- orthorhombic strontium titanium oxide (SrTiO₃) [Imma]: GGA-PBE mass per unit volume 4.984 g/cm³, average nearest-neighbor distance 2.106 Å, a 5.570 Å, b-axis lattice constant 7.869 Å, c-axis length 5.580 Å, mean Ti-site bond distance (CN = 6) 1.974 Å [observed: SrTiO3 (Pm-3m): density = 5.122 g/cm³ (293 K)]
- rock-salt LiCl [Fm-3m], +1% biaxial strain in the (110) plane: GGA-PBEsol mass per unit volume 2.141 g/cm³, average nearest-neighbor distance 2.536 Å, distance from lithium to the closest atom in its first coordination shell 2.536 Å, maximum first-shell bond length around lithium 2.556 Å, lattice strain Δd/d0 of the (110) planes -0.536 % [observed: unstrained LiCl (Fm-3m): density = 2.07 g/cm³ (theoretical density)]
- cubic magnesium zinc sulfide (Mg₃ZnS₄) [Pm3̄m], under an applied pressure of 6 GPa: GGA-PBEsol mass per unit volume 3.475 g/cm³, average nearest-neighbor distance 2.516 Å, shortest Zn nearest-neighbor distance 2.516 Å
- trigonal cadmium zinc sulfide (Cd₃ZnS₄) [P3m1]: GGA-PBE mass per unit volume 4.479 g/cm³, average nearest-neighbor distance 2.487 Å, a 4.104 Å, c-axis length 13.49 Å, mean S-site bond distance (CN = 4) 2.521 Å
- trigonal gold scandium oxide (AuScO₂) [P3m1]: PBE+D3(BJ) mass per unit volume 7.444 g/cm³, average nearest-neighbor distance 1.993 Å, a 3.488 Å, c-axis length 5.799 Å, mean Sc-site bond distance (CN = 4) 2.000 Å
- wurtzite AsGa [P6₃mc]: GGA-PBEsol mass per unit volume 5.300 g/cm³, average nearest-neighbor distance 2.448 Å, a 3.990 Å, c-axis length 6.575 Å, mean Ga-site bond distance (CN = 4) 2.451 Å [observed: a = 3.989, c = 6.564 Å (powder); AsGa (phase not stated): density = 5.34 g/cm³ (single crystal, 4 K)]
- TaWSe4 [P-3m1]: PBE+D3(BJ) mass per unit volume 9.134 g/cm³, average nearest-neighbor distance 2.565 Å, a 3.353 Å, c-axis length 25.42 Å, mean Ta-site bond distance (CN = 6) 2.581 Å [observed: W0.50Ta0.50Se2 (alloy, CdCl2 type, R-3m): density = 8.999 g/cm³ (powder, X-ray density)]
- kieserite-type H₂MgO₅Se: GGA-PBEsol mass per unit volume 3.180 g/cm³, average nearest-neighbor distance 1.478 Å, a 6.868 Å, b-axis lattice constant 8.222 Å, c-axis length 7.643 Å, β angle of the conventional unit cell 116.3 deg
- trigonal magnesium cadmium zinc oxide (Mg₂CdZnO₄) [P3m1], P3m1-type order, 10% pairs of dissimilar atoms: GGA-PBEsol mass per unit volume 4.673 g/cm³, average nearest-neighbor distance 1.993 Å, a 3.321 Å, c-axis length 21.61 Å
- rhombohedral thallium gold phosphide (TlAuP₂) [R3m]: GGA-PBEsol mass per unit volume 8.150 g/cm³, average nearest-neighbor distance 2.436 Å, a 4.041 Å, c-axis length 20.03 Å, mean Au-site bond distance (CN = 4) 2.402 Å
- trigonal platinum germanide (Pt₂Ge₃) [P3̄m1]: GGA-PBE mass per unit volume 10.98 g/cm³, average nearest-neighbor distance 2.592 Å, a 4.173 Å, c-axis length 6.095 Å, mean Pt-site bond distance (CN = 11) 2.963 Å
- orthorhombic Co₉Ag intermetallic [Amm2]: GGA-PBE mass per unit volume 9.160 g/cm³, average nearest-neighbor distance 2.450 Å, a 4.083 Å, b-axis lattice constant 12.86 Å, c-axis length 4.407 Å, mean Ag-site bond distance (CN = 12) 2.609 Å